Calculated properties

With PET-MAD-S 1.6 (machine-learned potential), we obtain for Mg2Hg4S3Se3 [P3m1] an average volume per atom of 26.8 Å3/atom.
With MACE-MPA-0 (machine-learned potential), we obtain for Cd2Ta2O7 [Fd-3m, no. 227] (+3% strain applied along the [110] axis) an average volume per atom of 13.4 Å3/atom. Experiment gives unstrained Cd2Ta2O7 (Fd-3m) a volume of 12.71 Å³/atom (diffraction).
With DFT (PBEsol), we obtain for Cd5S2SeTe2 [R3m] (+2% biaxial strain in the (0001) plane) an average volume per atom of 29.7 Å3/atom.
With PBEsol+D3(BJ), we obtain for ordered Cd0.5Hg0.5Br2 [P-4m2, no. 115] an average volume per atom of 30.5 Å3/atom.
Calculations on Sr2ZrSnO6 [P4/m, no. 83] (-0.5% isotropic strain within the (110) plane) with PET-OMat-S (machine-learned potential) yield an average volume per atom of 13.9 Å3/atom.
Calculations on AlInGa2Zn2O8 [Pm, no. 6] (-0.5% strain applied along the [100] axis) with DFT (PBEsol) yield an average volume per atom of 11.0 Å3/atom.
With rigid-ion Morse (force field), we obtain for MgAl2SnO6 [R32, no. 155] an average volume per atom of 9.6 Å3/atom.
Calculations on HfZrSi2O8 [Amm2, no. 38] with PBE+D3(BJ) yield an average volume per atom of 11.1 Å3/atom.